Computed values

C10H8N6 (P21) / HISS / computed band-gap energy 5.16 eV
Hf2Ir2CoNiAl2 (P-4m2), -2% axial strain in the [100] direction / DFT-PBEsol / computed band-gap energy 0.00 eV
Ca3Al2O6 (I4/mmm) / LAK / computed band-gap energy 3.44 eV
C2H6Zn (P21/c), P = 1 GPa / r2SCAN+D3(BJ) / computed band-gap energy 4.60 eV
USb (Fm-3m) / optB86b-vdW / computed band-gap energy 0.00 eV [expt.: band gap 0 eV (NaCl type, metallic, no gap)]
V2PSe2 (R-3m) / HLE17 / computed band-gap energy 0.00 eV
Ni3GeTe4 (I-42m) / DFT-PBEsol / computed band-gap energy 0.00 eV
ScZr2Au3Al3 (Amm2), (001) biaxial strain, ε = +2% / rSCAN / computed band-gap energy 0.00 eV
La2NiAlO6 (R-3), ferromagnetic configuration / DFT-PBEsol / computed band-gap energy 0.00 eV
VPd3 (P63/mmc), (0001) biaxial strain, ε = +1.5% / rVV10 / computed band-gap energy 0.00 eV
Fe3Ir8 (C2/m), under +2.25% shear between [001] and [010] / DFT-HSE06 / computed band-gap energy 0.00 eV
Mn2RhSe4 (C2/m), parallel spin alignment / AM05 / computed band-gap energy 0.00 eV
NaBaVF6 (P312), (0001) biaxial strain, ε = +1% / sX-LDA / computed band-gap energy 5.19 eV
CsGeSbCl6 (P312), same cell size and shape as CsGeSbBr6 / AM05 / computed band-gap energy 2.77 eV
BaSrAgBi (F-43m), (111) biaxial strain, ε = +1% / DFT-HSE06 / computed band-gap energy 0.23 eV
Pd3Tl2SeS (R3m) / DFT-r2SCAN / computed band-gap energy 0.00 eV
wurtzite CdTe (P63mc), under +3% shear between [0001] and [11-20] / DFT-HSE06 / computed band-gap energy 1.50 eV [expt.: CdTe (wurtzite, P63mc): band gap 1.53 eV (nanostructure, micro-photoluminescence)]
SiSn (P-4m2) / optB88-vdW / computed band-gap energy 0.00 eV
ScAg3As2O8 (C2/m), +2.4% biaxial (100) strain at constant perpendicular cell length / DFT-r2SCAN / computed band-gap energy 1.39 eV
CClF3 (Cmc21), P = 6 GPa / rVV10 / computed band-gap energy 6.33 eV
ZnWN2 (P63mc), P = 5 GPa / DFT (LDA) / computed band-gap energy 0.00 eV
zinc-blende InP (F-43m), under +2.25% shear between [001] and [110] / TASK / computed band-gap energy 1.68 eV [expt.: unstrained InP (sphalerite, F-43m): band gap 1.35 eV (at Γ)]
Cs2AsGeH (P21/m) / r2SCAN+rVV10 / computed band-gap energy 0.55 eV
VCo2Pt (P4/mmm) / DFT (LDA) / computed band-gap energy 0.00 eV